Computed values

| compound | symmetry | method | remark | result | lab value |
|---|---|---|---|---|---|
| CaSe | No. 160 | GGA-PBEsol | without LO-TO splitting | highest zone-center phonon frequency 268 cm-1 | CaSe (Fm-3m): highest zone-centre phonon = 168 cm⁻¹ (single crystal, infrared reflection) |
| YHfN2 | No. 166 | PET-OMAD-S (machine-learned potential) | - | lowest optical phonon at the zone centre (negative if imaginary) 141.3 cm⁻¹ | - |